{"formula": "TaNb4CN4", "sg": "P3m1", "xc": "r2SCAN", "average volume per atom [Å³/atom]": 11.0}
{"formula": "Mo₂WS₂Se₄", "sg": "No. 8", "xc": "PET-OMat-S+D3(BJ) (machine-learned potential)", "remark": "without LO-TO splitting", "highest Γ-point phonon frequency [cm⁻¹]": 410}
{"formula": "CuAcOTe", "sg": "No. 129", "xc": "HSE06", "average volume per atom [Å³/atom]": 21.9}
{"formula": "AlCu₂BS₄", "sg": "No. 82", "case": "+1.6% biaxial strain in the (001) plane", "xc": "SCAN", "computed E_gap [eV]": 2.08}
{"formula": "PtHfSi", "sg": "No. 186", "xc": "r2SCAN", "remark": "doubtful", "direction-averaged ωp [eV]": 2.164, "intraband plasma energy for polarisation parallel to the c axis [eV]": 1.644, "(ρλ)_c [10⁻¹⁶ Ω m²]": 51.74}
{"formula": "Ca2GeP2", "sg": "Cmc21", "xc": "HSEsol", "average volume per atom [Å³/atom]": 21.9}
{"formula": "AgPdLu₂", "sg": "No. 123", "xc": "PET-OMat-S (machine-learned potential)", "min. optical phonon freq. at Γ (imag. as negative) [cm⁻¹]": 66.25}
{"formula": "LaAt₃", "sg": "No. 63", "xc": "PET-MAD-S 1.6+D3(BJ) (machine-learned potential)", "bulk modulus [GPa]": 25}
{"formula": "BeTe", "sg": "No. 216", "case": "-0.75% uniaxial strain along [001]", "xc": "GFN1-xTB (tight binding)", "elastic strain energy [meV atom⁻¹]": 0.395, "uniaxial normal stress (compression negative) [GPa]": -0.795}
{"formula": "RbSiH₂", "sg": "No. 5", "xc": "PBEsol", "remark": "without LO-TO splitting", "highest Γ-point phonon frequency [cm⁻¹]": 1877}
{"formula": "Cu₂Ag₂CaSrSi₄", "sg": "No. 21", "xc": "LDA (VWN)", "density of states within about 0.4 eV of the Fermi energy [states/eV per atom]": 0.325}
{"formula": "AlTi₂Si", "sg": "No. 123", "xc": "MS2", "remark": "doubtful: it includes the strain energy of another functional's geometry", "formation energy from the elements [eV atom⁻¹]": -0.47}
{"formula": "AlInSc₂N₄", "sg": "No. 6", "case": "+2% uniaxial strain along [010]", "xc": "mTASK", "computed minimum direct band gap [eV]": 3.232}
{"formula": "WCaO₄", "sg": "No. 13", "case": "+1.6% biaxial strain in the (100) plane", "xc": "r2SCAN", "largest O–ligand distance in the first coordination shell [Å]": 2.380, "out-of-plane strain ε⊥ for the (100) orientation [%]": -1.189}
{"formula": "SnTiSc₂O₇", "sg": "No. 8", "xc": "HSE06+BSE", "ground-state direct-exciton binding energy [eV]": 1.485, "lowest bright exciton energy [eV]": 4.603, "real part of the complex refractive index at 589 nm with excitonic effects": 2.097}
{"formula": "SrSbAsO₆", "sg": "No. 149", "xc": "OFR2", "computed E_gap [eV]": 3.19}
{"formula": "Ge₃Sn₃C₂", "sg": "No. 25", "xc": "PBEsol", "density of states within about 0.2 eV of the Fermi energy [states/eV per atom]": 0.233}
{"formula": "MgAgGaTe3", "sg": "Cm", "xc": "optPBE-vdW", "formation energy from the elements [eV atom⁻¹]": -0.46}
{"formula": "AuGaO₃", "sg": "No. 65", "xc": "PBEsol", "remark": "doubtful", "effective mass of electrons [m_0]": 1.66}
{"formula": "GeSSe", "sg": "No. 164", "xc": "r2SCANh", "computed E_gap [eV]": 0.76}
{"formula": "ZnV2O6", "sg": "C2", "xc": "PBEsol", "remark": "doubtful: a label or description may not fit the structure that was computed", "computed minimum direct band gap [eV]": 2.635, "lab value": "ZnV2O6 (C2/m): smallest direct gap 2.6 eV (powder, diffuse reflectance)"}
{"formula": "SnPdAu", "sg": "No. 44", "xc": "r2SCAN", "formation energy from the elements [eV atom⁻¹]": -0.20}
{"formula": "Ti5Ir4Al", "sg": "P4/mmm", "xc": "PBEsol", "average volume per atom [Å³/atom]": 14.9}
{"formula": "CaMg₂BN₃", "sg": "No. 194", "case": "-0.5% biaxial strain in the (0001) plane", "xc": "r2SCAN", "remark": "without LO-TO splitting", "highest Γ-point phonon frequency [cm⁻¹]": 1793}
{"formula": "half-Heusler BiCoHf", "sg": "No. 216", "xc": "PET-OMat-S (machine-learned potential)", "average volume per atom [Å³/atom]": 19.8}
{"formula": "AlCdPSe", "sg": "No. 160", "xc": "r2SCAN", "formation energy from the elements [eV atom⁻¹]": -0.69}
{"formula": "Al₄P₃As", "sg": "No. 115", "xc": "PET-OMat-S (machine-learned potential)", "formation energy from the elements [eV atom⁻¹]": -0.59}
{"formula": "GaInFeMn", "sg": "No. 47", "case": "-1% biaxial strain in the (010) plane", "xc": "r2SCAN", "density of states within about 0.2 eV of the Fermi energy [states/eV per atom]": 0.366, "average band velocity magnitude at EF [10⁵ m/s]": 6.485, "spin polarization near EF [%]": -9.21, "largest local magnetic moment (spin contribution) [Bohr magnetons]": 3.662, "elastic strain energy [meV atom⁻¹]": 2.130, "mean in-plane stress σ∥ (positive = tensile) [GPa]": -2.191}
{"formula": "W₈SiGe₃", "sg": "No. 89", "xc": "AM05", "average volume per atom [Å³/atom]": 14.8}
{"formula": "Cd₂Ca₃Ba₅", "sg": "No. 1", "xc": "vdW-DF3-opt1", "remark": "doubtful: it includes the strain energy of another functional's geometry", "formation energy from the elements [eV atom⁻¹]": -0.11}
{"formula": "In₂CuAgS₄", "sg": "No. 121", "xc": "PET-OMat-S (machine-learned potential)", "GH [GPa]": 19.16, "E_VRH [GPa]": 51.88, "second-order elastic constant C11 [GPa]": 74.41, "second-order elastic constant C12 [GPa]": 54.29, "second-order elastic constant C13 [GPa]": 50.40, "second-order elastic constant C33 [GPa]": 72.94}
{"formula": "MoNa₂O₂S₂", "sg": "No. 15", "xc": "PBEsol", "remark": "without LO-TO splitting", "highest Γ-point phonon frequency [cm⁻¹]": 880}